r²SCAN gives NbTc3 [Fm-3m] a volume of 15.2 Å³/atom. r²SCAN predicts that orthorhombic RhPdGa [Pnma, no. 62] has a volume of 14.1 Å³/atom. r²SCAN gives monoclinic Na2SrMnV2O8 [P21/c, no. 14] a volume of 13.0 Å³/atom. In the lab, it shows a volume of 13.29 Å³/atom (293 K, diffraction). r2SCAN+U gives monoclinic CuMn(HF2)2F2 [P21/c, no. 14] a volume of 11.8 Å³/atom. r²SCAN predicts that tetragonal KNa2BN2 [I4/mmm, no. 139] has a volume of 15.2 Å³/atom. r²SCAN predicts that ScAg2 [I4/mmm] has a volume of 18.6 Å³/atom. PBE predicts that zincblende BP [F-43m, no. 216] has a volume of 11.8 Å³/atom. In the lab, BP (F-43m) shows a volume of 11.68 Å³/atom (diffraction). r²SCAN predicts that rhombohedral YSc(BO3)2 [R-3, no. 148] has a volume of 10.9 Å³/atom. r²SCAN predicts that rhombohedral Tl6TeO12 [R-3, no. 148] has a volume of 13.6 Å³/atom. Experimentally, it has a volume of 13.32 Å³/atom (diffraction). r²SCAN gives cubic Sc3BePb [Pm-3m, no. 221] a volume of 22.4 Å³/atom. HSE06 predicts that LiYSiO4 [Pbcn] has a volume of 10.3 Å³/atom. PBE gives orthorhombic CsYZnF6 [Imma, no. 74] a volume of 19.5 Å³/atom.